According to r²SCAN+rVV10, palladous chloride (PdCl2) (space group P42/nmc) has a density of 4.28 g/cm³, an energy above competing phases of 394 meV/atom and a cohesive energy of 2.67 eV/atom. As measured, PdCl2 (phase not stated) has a cohesive energy of 2.83 eV per atom (heats of formation). As measured, PdCl2 (rhombic, Pnnm) has a density of 4 g/cm³.
At the r²SCANh level, KLiSiF6 (space group P312) shows a formation energy of -3.43 eV/atom.
According to PBE, tantalum oxydichloride (TaOCl2) (space group C2/m) has a formation energy of -1.89 eV/atom. Measurements on TaOCl2 (phase not stated) find a formation enthalpy of -188 kcal/mol (298 K).
According to r²SCAN, ScAu8 (space group I4/mmm) has a net magnetic moment of 0.00 μB/atom.
At the HSE06 level, fluorite-type barium difluoride shows a calculated band gap of 8.76 eV. Experiment gives it a band gap of 10.5 eV.
At the r²SCAN+rVV10 level, ScHCl2 (space group Immm) shows a volume of 20.8 Å³/atom.
According to r²SCAN+rVV10, ordered CsBa0.5Sr0.5Bi (space group Pmn21) has a volume of 47.4 Å³/atom.
At the r²SCAN+rVV10 level, orthorhombic barium dichloride (space group Pnma) shows a net magnetic moment of 0.00 μB/atom.
According to r²SCAN+D3, NaSb4F13 (space group P1) has a formation energy of -2.53 eV/atom.
At the r²SCAN level, Mg2ScRuO6 (space group P1) shows a density of 4.49 g/cm³, an energy above competing phases of 22 meV/atom and a cohesive energy of 5.60 eV/atom.
According to r²SCAN, lutetium oxysulphide (Lu2O2S) (space group P-3m1) has a calculated least direct gap of 3.57 eV. As measured, it has a band gap of 4.48 eV (powder, diffuse reflectance).
At the r²SCAN+U level, FeRhF6 (space group R-3) shows a density of 4.67 g/cm³ and an energy above competing phases of 22 meV/atom.
According to r²SCAN, CsKPtP2 (space group Pmma) has a net magnetic moment of 0.00 μB/atom.
According to r²SCAN, Fe3B2 (space group P4/mbm) has a volume of 8.8 Å³/atom.
According to PBE, LaB3C3 (space group Pm-3n) has a net magnetic moment of 0.00 μB/atom.
According to r²SCAN, KMn3AsTe2 (space group C2/m) has a net magnetic moment of 0.00 μB/atom.
At the r²SCAN+rVV10 level, zirconium triselenide (ZrSe3) (space group P21/m) shows a density of 5.66 g/cm³, an energy above competing phases of -62 meV/atom and a cohesive energy of 4.76 eV/atom.
At the r²SCAN+rVV10 level, MgMn2P2 (space group P-4m2) shows a net magnetic moment of 0.00 μB/atom.
At the HSE06 level, NaPdF3 (space group Pnma) shows a volume of 13.4 Å³/atom.
According to r²SCAN, SrGdCuTe3 (space group Cmcm) has a formation energy of -1.40 eV/atom.
According to r²SCAN, AgLaTi2O6 (space group R32) has a share of O p in the valence edge of 44 % and a share of Ag d in the valence edge of 53 %.
At the r²SCAN level, RbSi3As3 (space group P2/m) shows a formation energy of -0.32 eV/atom.
At the PBE level, Ta10V2O7 (space group Cmmm) shows a formation energy of -1.44 eV/atom.
At the PBEsol level, aluminium orthovanadate (AlVO4) (space group F-43m) shows a density of 1.87 g/cm³.